At the PBEsol level, stannic sulfide (I-42d) shows a formation energy of -0.32 eV per atom. In the lab, SnS2 (berndtite, P-3m1) shows a formation enthalpy of -149.8 kJ/mol (298 K).

According to MACE-MPA-0 (machine-learned potential), La2CoNi (P-6m2) (2 + 2 superlattice) has a volume of 22.8 Å³ per atom.

According to HSE06, MgSnO3 (Cmcm) has an electron effective mass of 0.28 electron masses.

According to r2SCAN, Al2PdNiMg4 (P-3m1) (superlattice with 2/2 periodicity) has a density of 3.786 g/cm³, a mean distance to the nearest neighbour of 2.660 Å, a lattice constant a of 4.328 Å, a lattice constant c of 17.10 Å, a mean distance from Pd to its 11 nearest neighbours of 2.786 Å and a mean distance from Ni to its 11 nearest neighbours of 2.754 Å.

According to r2SCAN, RhCoCr6 (P-4m2) (superlattice with 2/2 periodicity) (remark: doubtful) has a magnetic moment of 0.50 μB per atom.

At the PBEsol level, Al2AgCuO4 (R-3m) (superlattice with 1/1 periodicity) shows a shear modulus (Hill average) of 73.10 GPa, a Young's modulus (Hill average) of 192.7 GPa, an elastic constant C11 of 302.7 GPa, an elastic constant C12 of 82.39 GPa, an elastic constant C13 of 82.88 GPa and an elastic constant C33 of 535.3 GPa.

According to HSE06, Bi2TaVO8 (P2/c) (2 + 2 superlattice) has a density of 7.179 g/cm³, a mean distance to the nearest neighbour of 1.872 Å, a lattice constant a of 6.168 Å, a lattice constant b of 10.42 Å, a lattice constant c of 6.189 Å and a β of the conventional cell of 115.2 °.

At the LDA level, a sheet of Ge2SeTe (two layers, parallel, Se over Ge) (remark: doubtful) shows a work function of 3.82 eV.

According to LAK, L12 Pt3Ti has a computed band gap of 0.00 eV.

At the r2SCAN level, gadolinium(III) arsenate (I41/amd) shows a volume of 13.6 Å³ per atom.

According to PBEsol, CdFrAs (P-6m2) has a bulk modulus of 28 GPa.

According to SCAN+rVV10, vanadium(IV) telluride (P-3m1) has a volume of 25.5 Å³ per atom. When VTe2 (C2/m) is measured, the volume is 24.47 Å³/atom (diffraction).

According to PET-OMat-S (machine-learned potential), AuSc2Hf (P4/mmm) has a bulk modulus of 82 GPa.

At the PBEsol level, InTi3Zr3Hf (P-6m2) (superlattice with 1/1 periodicity) shows a volume of 20.0 Å³ per atom.

At the TASK level, Bi2CaO4 (C2/m) shows an onset of strong absorption (10 per μm) of 4.838 eV, a reflectance at 589 nm of 12.48 %, a refractive index at 589 nm of 2.092, an extinction coefficient at 589 nm of 0.000, a refractive index at 193 nm of 2.192 and an extinction coefficient at 193 nm of 1.163.

According to TM, MnMoIr6 (P-6m2) (1 + 1 superlattice) (remark: doubtful: it includes the strain energy of another functional's geometry) has a formation energy of -0.23 eV per atom.

According to LDA, Ta2Pd (I4/mcm) has a formation energy of -0.11 eV per atom.

According to r2SCAN, YLu (P-6m2) (3 + 3 superlattice) has a density of 7.005 g/cm³, a mean distance to the nearest neighbour of 3.455 Å, a lattice constant a of 3.594 Å, a lattice constant c of 16.77 Å, a mean distance from Lu to its 12 nearest neighbours of 3.511 Å and a mean distance from Y to its 12 nearest neighbours of 3.565 Å.

At the PBEsol level, InNi2Cu2Sb (Imm2) (superlattice with 1/1 periodicity) shows a density of states within about 0.4 eV of the Fermi level of 0.644 states/eV per atom.

According to r2SCAN, Pd4Ag2AlGa (Pmmm) (2 + 2 superlattice) has a density of states within about 0.4 eV of the Fermi level of 0.282 states/eV per atom.

According to HSE06, TiTaWCo (F-43m) has a volume of 14.9 Å³ per atom.

According to PET-MAD-S 1.6 (machine-learned potential), Zr2SiGe (P21/c) (superlattice with 2/2 periodicity) has a bulk modulus of 122 GPa.

According to GFN1-xTB (tight binding), Ga3InPNAs2 (Pmm2) (superlattice with 1/1 periodicity) has a volume of 21.1 Å³ per atom.

At the r2SCAN level, Cu3Hf (Pm-3m) shows a volume of 14.4 Å³ per atom.